Computed values

ordered Sc₀.₅Ga₀.₅N [P3m1] (ε_biax = +3% in the (112̄0) plane) was studied in DFT (PBEsol), where its lattice constant a equals 3.416 Å, its lattice constant c equals 5.392 Å, its density equals 4.472 g/cm³, its mean distance to the nearest neighbour equals 2.002 Å, its shortest distance from Ga to its first shell of neighbours equals 1.969 Å and its longest distance from Ga to its first shell of neighbours equals 2.066 Å.
HgSb₃ (mercury antimonide) [Pm3̄m] was studied in DFT-LDA (remark: doubtful: the cell is unstable against strain in DFT), where its elastic constant C11 equals 57.95 GPa, its elastic constant C12 equals 73.48 GPa and its elastic constant C44 equals 6.57 GPa.
HgPtAs (mercury platinum arsenide) [P4/nmm] (external pressure of 1.5 GPa) was studied in DFT (PBE), where its volume equals 19 Å³ per atom.
the Au-In compound AuIn₄ [Ccce] (under biaxial strain of +2% in the (010) plane, other dimensions fixed) was studied in r2SCAN meta-GGA, where its calculated band gap equals 0.0 eV.
Within DFT-LDA, Sc2In2AlN5 [R3m] is found to have a hole mass (harmonic mean over directions) of 0.568 m_e.
Mn3TeO6 [R-3] (-2.25% biaxial strain in the (11-20) plane) was studied in DFT (PBEsol) (remark: not the ground state), where its largest spin moment on one atom equals 4.430 μB, its energy relative to the unstrained cell equals 7.580 meV/atom and its mean in-plane stress, positive in tension equals -4.432 GPa.
Within r2SCAN meta-GGA, the W-Mo compound WMo₂ [P3̄m1] (ε_biax = +0.5% in the (0001) plane) (remark: without LO-TO splitting) is found to have a highest zone-center phonon of 238 cm⁻¹.
ordered Mg₀.₇₅Zn₀.₂₅S [Pm3̄m] (external pressure of 6 GPa) was studied in r2SCAN+D4 (remark: doubtful: it includes the strain energy of another functional's geometry), where its enthalpy relative to the R-3m structure equals -1.53 meV/atom.
In the lab, unstrained ZnTe (zincblende, F-43m) shows an electronic permittivity of 7.3. Within DFT (PBE), ZnTe (zinc telluride) (ε_biax = -1.5% in the (001) plane) (remark: doubtful) is found to have a mean electronic relative permittivity of 9.060.
Experiment gives HfSi (Pnma) a volume of 16.97 Å³/atom (diffraction). Within r2SCAN meta-GGA, HfSi [Cmmm] is found to have a volume of 17 Å³ per atom.
Within SevenNet-l3i5+D3(BJ) (machine-learned potential), HfGeSi4N8 [Pm] (remark: without LO-TO splitting) is found to have a highest zone-center phonon of 1029 cm⁻¹.
SnPbO2 [P4mm] (-4.5% biaxial strain in the (001) plane, other dimensions held) was studied in r2SCAN+rVV10, where its lowest optical phonon at the zone centre (negative if imaginary) equals 110.3 cm⁻¹.
Within SCAN, a free-standing 2D crystal of InGaSSe is found to have an ionization energy of 6.2 eV.
Within DFT (PBE), a free-standing 2D crystal of SnI₂ (tin iodide) (cell parameters taken from GeI₂) is found to have a hole mass (harmonic mean over directions) of 0.884 m_e.
Within DFT (PBE), CsGaOS [Pmm2] (remark: without LO-TO splitting) is found to have a highest zone-center phonon of 416 cm⁻¹.
KCo2SbAs [I4mm] was studied in PET-OMat-S (machine-learned potential), where its volume equals 22 Å³ per atom.
TiCrAlC (titanium chromium aluminum carbide) [P3̄m1] (ε_biax = -1% in the (0001) plane) was studied in PET-MAD-S 1.6 (machine-learned potential), where its volume equals 12 Å³ per atom.
LaLuAl₂O₆ (lanthanum lutetium aluminum oxide) [P4/mmm] (external pressure of 2 GPa) was studied in LAK, where its calculated smallest direct gap equals 4.072 eV.
BaSrNI [R3m] was studied in DFT (PBE), where its volume equals 30 Å³ per atom.
Within rVV10, a sheet of GeSb2Se2Te2 (+1.5% uniaxial strain along a shortest lattice vector) (remark: doubtful) is found to have an electron affinity of 5.7 eV.
Within r2SCAN meta-GGA, Ni₃CoB₄ (nickel cobalt boride) [Pm] (remark: doubtful: it includes the strain energy of another functional's geometry) is found to have a formation energy of -0.3 eV per atom.
PbFCl-type BaFI (ε_[100] = +1.6%, uniaxial) was studied in PBE+D3, where its electron effective mass equals 0.46 electron masses.
Pb₂HfSnO₆ (lead hafnium tin oxide) [P4/mmm] was studied in DFT (PBE), where its electron effective mass equals 0.27 electron masses.
Al4As3Sb [Cm] was studied in DFT (PBE), where its electron effective mass equals 0.11 electron masses.
Experimentally, Nb (Im-3m) has a bulk modulus of 168 GPa (adiabatic). Nb [Im-3m] was studied in DFT (PBEsol), where its bulk modulus equals 185 GPa.
A free-standing 2D crystal of HfVSiGeTe₈ was studied in DFT (PBE), where its mean distance to the nearest neighbour equals 2.693 Å, its height between the outermost atoms equals 7.208 Å, its lattice constant a equals 3.961 Å, its lattice constant b equals 10.84 Å and its mean distance from the V site to its 8 nearest neighbours equals 2.841 Å.
Li₂PbHfSe₄ (lithium lead hafnium selenide) [Pmm2] was studied in DFT-LDA, where its volume equals 22 Å³ per atom.
ScCu₂InO₄ (scandium copper indium oxide) [P3̄m1] (ε_[11̄00] = -1%, uniaxial) was studied in DFT (PBE), where its energy relative to the unstrained cell equals 0.706 meV/atom and its uniaxial stress, positive in tension equals -1.464 GPa.
IrCoGe₂ (iridium cobalt germanide) [P2₁] was studied in HSE06 hybrid DFT (remark: doubtful: the gap is so narrow that the bands may be crossed or inverted), where its calculated band gap equals 0.1 eV.
In experiments on unstrained BaS (cubic, Fm-3m), the density is 4.25 g/cm³ (298 K). Within DFT (PBEsol), B1 BaS (ε_[110] = +2%, uniaxial) is found to have a density of 4.361 g/cm³, a mean distance to the nearest neighbour of 3.169 Å, a shortest distance from S to its first shell of neighbours of 3.169 Å, a longest distance from S to its first shell of neighbours of 3.191 Å and a mean transverse strain of -0.593 %.
CaCN2 [R-3m] (-1.2% uniaxial strain along [11-20]) was studied in DFT (PBE), where its static dielectric constant equals 8.
Within r2SCAN meta-GGA, Cs₂VOF₅ [Cmcm] is found to have a magnetic moment of 0.0 μB per atom.